CoFeCl6 (Fdd2) was studied in r2SCAN+U+rVV10, where its volume equals 23 Å³ per atom.

Within r2SCAN meta-GGA, Li3Cu2ZnIn2 (I-4m2) is found to have a density of 5.89 g/cm³, a cohesive energy of 2.52 eV/atom and a states at Fermi level of 0.20 per eV per atom.

Within HSE06 hybrid DFT, Bi$_{2}$SrBaLi$_{2}$ (P$\bar{3}$m1) is found to have a theoretical least direct gap of 1.16 eV.

Within r2SCAN meta-GGA, tau-Al$_{3}$Ni$_{20}$B$_{6}$ is found to have a density of 7.84 g/cm³, an energy above competing phases of -31 meV/atom, a cohesive energy of 5.26 eV/atom and a states at Fermi level of 0.44 per eV per atom.

Within PET-MAD, anharmonic (SCPH), static frequency at 300 K, on a structure that the potential relaxed and DFT didn't, Ag2Pb3Se4 (R-3m) (temperature: 300) is found to have a static frequency of the lowest optical mode at Γ at 300 K by SCPH in a learned potential of 26 cm⁻¹.

ScCuPr$_{2}$O$_{6}$ (P2$_{1}$/c) was studied in r2SCAN meta-GGA, where its formation energy equals -2.9 eV per atom.

perovskite lanthanum indium oxide was studied in HSE06 hybrid DFT, where its theoretical least direct gap equals 4.31 eV.

Zn4TeS3 (I-42m) was studied in r2SCAN+rVV10, where its formation energy equals -0.8 eV per atom.

Nb$_{3}$NiS$_{6}$ (P6$_{3}$22) was studied in r2SCAN meta-GGA, where its largest atomic moment equals 1.22 μB, its magnetisation equals 0.00 T, its size of the spin polarisation at Fermi level equals 0.0 % and its lead of parallel spins over the best other order equals -10 meV per magnetic atom.

Lu$_{2}$Cs$_{3}$Br$_{9}$ (P$\bar{3}$m1) was studied in r2SCAN+rVV10, where its magnetic moment equals 0.0 μB per atom.

Within r2SCAN+rVV10, NbI3 (Cc) is found to have a density of 5.69 g/cm³, an energy above competing phases of 53 meV/atom, a cohesive energy of 3.36 eV/atom and a states at Fermi level of 0.13 per eV per atom.

Within DFT (PBE), LiRbTeO$_{3}$ (P6$_{3}$) is found to have a theoretical band gap of 4.1 eV.

P4Se3 (R3) was studied in r2SCAN+rVV10, where its formation energy equals 0.0 eV per atom.

Within r2SCAN meta-GGA, Mo$_{2}$VTiO$_{6}$ (R3) is found to have a density of 5.94 g/cm³, an energy above competing phases of 99 meV/atom and a cohesive energy of 6.12 eV/atom.

Within r2SCAN meta-GGA, AlHfIr$_{2}$ (I4/mmm) is found to have a density of 15.75 g/cm³, an energy above competing phases of -22 meV/atom, a cohesive energy of 7.12 eV/atom and a states at Fermi level of 0.18 per eV per atom.

UCa$_{2}$O$_{4}$ (Pbam) was studied in r2SCAN+U (remark: the magnetic order is undecided), where its magnetic moment equals 0.3 μB per atom.

Within r2SCAN+rVV10, Au$_{2}$SrO$_{2}$ (I4$_{1}$/amd) is found to have a volume of 17 Å³ per atom.

Within a learned potential, at 300 K with vibrations, on a structure that the potential relaxed and DFT didn't, LaNbO$_{4}$ (lanthanum orthoniobate) (I4$_{1}$/amd) is found to have a volume at 300 K with vibrations by a learned potential of 16.38 Å³ per atom. In experiments on LaNbO4 (C2/c), the volume is 13.85 Å³/atom (diffraction).

Within r2SCAN meta-GGA, Mn$_{4}$KP$_{3}$ (P4/mmm) is found to have a formation energy of -0.6 eV per atom.

Within r2SCAN meta-GGA, Mn$_{4}$Rb$_{3}$F$_{12}$ (P4/mmm) is found to have a volume of 15 Å³ per atom.

Within r2SCAN+rVV10, Mg$_{2}$BaSb$_{2}$ (I4/mmm) is found to have a volume of 30 Å³ per atom. Measurements on Mg2BaSb2 (P-3m1) find a volume of 31.92 Å³/atom (diffraction).

Na2PtP (P63/mmc) was studied in r2SCAN meta-GGA, where its shear modulus equals 26.1 GPa and its Young's modulus equals 65.8 GPa.

LiF·H$_{2}$O (P2) was studied in r2SCAN+rVV10, where its density equals 1.91 g/cm³ and its cohesive energy equals 3.87 eV/atom.

SrAu$_{2}$C$_{4}$N$_{4}$ (P4/mmm) was studied in r2SCAN meta-GGA, where its volume equals 18 Å³ per atom.